DFT results

| crystal | symmetry | case | theory | remark | result | lab value |
|---|---|---|---|---|---|---|
| CuAl5 | P-6m2 | neutral Cu-on-Al antisite (site 2 of 3), 24-atom cell | r2SCAN meta-GGA | - | mean outward NN displacement Δr around the defect -0.026 Å; max. displacement of host atoms 0.062 Å | - |
| Ag1 Au2 Cu1 In1 | R3m | - | PET-MAD-S 1.6 (machine-learned potential) | - | single-crystal elastic constant C44 32.28 GPa; Hill-averaged Poisson ratio 0.425; polycrystalline P-wave velocity 3.061 km/s; polycrystalline shear wave velocity 1.104 km/s; Debye temperature (elastic) 143.7 K | - |
| Ga6N2P3As | P3m1 | neutral P vacancy (site 1 of 3), 36-atom cell | HSEsol | doubtful: the moment doesn't fit the electron count, so bands are partly filled on this k-mesh | calculated ε(lowest unoccupied) − ε(highest occupied) 0.000 eV; net spin magnetization integrated over the cell 1.5 μB; highest spin magnetic moment among all atomic sites 0.256 μB | - |
| Au3 C6 Li1 Na2 | R32 | - | sX-LDA | doubtful: it includes the strain energy of another functional's geometry | energy relative to the composition-weighted average of LiAuC2 and NaAuC2 in their P-6m2 forms 2.574 meV per atom | - |
| (10-10)-oriented Co1 Ta1 surface | P6_3/mmc | 8.6 Å thick layer | r2SCAN meta-GGA | - | specific surface energy 3.07 J m-2 | - |
| La4Bi2AsN2 | C2/m | (010) surface, 8.3 Å film | BEEF-vdW | doubtful: it includes the strain energy of another functional's geometry | specific surface energy 0.73 J m-2 | - |
| In8 Mg1 Se7 | P3m1 | far configuration | r2SCAN+rVV10 | - | cell length a 7.994 Å; cell parameter along the c axis 16.46 Å; shortest Mg···Mg pair distance d_min 4.623 Å | - |
| (10-10)-oriented Ag6 Sn1 Sr2 surface | P-3m1 | 10.3 Å thick layer | r2SCAN meta-GGA | - | nearest-neighbor distance averaged over all atoms 2.890 Å; film thickness (nucleus to nucleus) 8.837 Å; min. internuclear distance 2.748 Å | - |
| Ca2 Cu2 Sr1 | Cc | neutral Ca-site vacancy (VCa) (3-fold site), simulation box of 30 atoms | r2SCAN meta-GGA | - | mean outward NN displacement Δr around the defect 0.021 Å; max. displacement of host atoms 0.171 Å | - |
| Sr2CuO2Cl | R-3m | neutral Sr interstitial, 24-atom cell | HSE06 hybrid DFT | - | calculated widest band gap in the vicinity of the Fermi level 2.570 eV; calculated ε(lowest unoccupied) − ε(highest occupied) 2.570 eV | - |
| CaRuB | P4/nmm | - | HSE06 hybrid DFT | - | volume per atom 21.5 Å^3/atom | - |
| Ta3MnRu2 | P4/mmm | - | DFT (PBEsol) | - | B0 265 GPa | - |
| (110)-oriented P1 Pt1 S1 surface | P2_13 | 8.2 Å thick layer | rev-vdW-DF2 | doubtful: it includes the strain energy of another functional's geometry | specific surface energy 0.90 J m-2 | - |
| Cd5Pb3S2Se2Te4 | Fmmm | - | DFT-LDA | doubtful: it includes the strain energy of another functional's geometry | formation energy from the elements -0.29 eV/atom | - |
| Ir1 Zn8 | - | slab model of the (100) surface, parent-cubic {110} orientation, thickness of about 8 Å, with replacement of the outermost zinc by cadmium | r2SCAN meta-GGA | - | calculated band gap Eg 0.00 eV | - |
| ScNi3Ga2 | P63/mmc | - | r2SCAN meta-GGA | - | density of states N(E) averaged over approximately EF ± 0.4 eV 0.465 states/eV per atom | - |
| Cl4 Mo1 O1 Tl1 | C2 | - | r2SCAN+rVV10 | - | cell length a 11.80 Å; unit-cell edge length b 4.043 Å; cell parameter along the c axis 7.333 Å; ρ_calc 4.617 g/cm³; nearest-neighbor distance averaged over all atoms 2.287 Å; lattice parameter β (conventional cell) 109.6 deg | - |
| Ir2 Mn1 Mo1 | P4/mmm | - | BEEF-vdW | doubtful | density of states N(E) averaged over approximately EF ± 0.4 eV 0.677 states/eV per atom; spin polarisation in the vicinity of the Fermi level -11.75 %; highest spin magnetic moment among all atomic sites 1.913 μB | - |
| Cl2 Nb1 Se2 | P-1 | - | HSE06+D3 | - | cell length a 6.326 Å; unit-cell edge length b 6.503 Å; cell parameter along the c axis 7.404 Å; ρ_calc 4.465 g/cm³; nearest-neighbor distance averaged over all atoms 2.457 Å; average interlayer spacing 6.658 Å | a = 6.35, b = 6.538, c = 7.261 Å (diffraction structure determination, on the paper's own axes) |
| CsRbPb2Bi2 | Imm2 | - | HSE06 hybrid DFT | - | volume per atom 44.1 Å^3/atom | - |
| Hf1 Mg2 Pb1 | P4/mmm | - | PET-MAD-S 1.6 (machine-learned potential) | - | volume per atom 22.1 Å^3/atom | - |
| LaPt2Zn2 | P4/mmm | neutral La vacancy, 30-atom cell | r2SCAN meta-GGA | - | density of states N(E) averaged over approximately EF ± 0.4 eV 0.424 states/eV per atom | - |
| CsK2At3 | P-3m1 | (10-10) surface, 13.5 Å film | HSE06 hybrid DFT | - | valence band maximum below the vacuum level 5.04 eV | - |
| Mo3Ru | Pm-3n | Cu substituting for Ru, 1 in 8 | rMS-RPBEl | doubtful: it includes the strain energy of another functional's geometry | ΔE_sub 0.47 eV | - |
| Nb1 S8 Se2 W4 | Cm | - | r2SCAN meta-GGA | - | density of states N(E) averaged over approximately EF ± 0.4 eV 0.237 states/eV per atom | - |
| (100)-oriented Ag1 Pd1 Si2 Sr1 surface | I-4m2 | 4.3 Å thick layer | vdW-DF3-opt2 | doubtful: it includes the strain energy of another functional's geometry | specific surface energy 1.09 J m-2 | - |
| (010)-oriented Ba1 Cu1 Sc1 Te3 surface | P2_1/m | 8.5 Å thick layer | DFT (PBEsol) | - | conduction band minimum below the vacuum level 3.47 eV | - |
| InAlS3 | - | P substituting for S (site 1 of 3) in a sheet, 1 in 24 | DFT (PBEsol) | - | net spin magnetization integrated over the cell 1 μB; highest spin magnetic moment among all atomic sites 0.449 μB | - |
| Cd1 Cu2 S1 Se3 Sn1 | Cm | Se-site Te (TeSe) (site 2 of 2), 1-in-12 replacement | r2SCAN0 | - | calculated ε(lowest unoccupied) − ε(highest occupied) 1.706 eV | - |
| Bi2 Eu3 F4 S4 | I4/mmm | two-dimensional (2D) nanosheet, number of layers: 1 | r2SCAN+D3(BJ) | - | spin polarisation in the vicinity of the Fermi level 90.17 %; highest spin magnetic moment among all atomic sites 6.718 μB | - |
| YInAl2N4 | I-4 | - | r2SCAN meta-GGA | - | calculated widest band gap in the vicinity of the Fermi level 2.242 eV; calculated ε(lowest unoccupied) − ε(highest occupied) 2.242 eV | - |
| Cs2SbOF5 | I4mm | - | HSE06 hybrid DFT | - | calculated minimum direct energy gap 5.197 eV | - |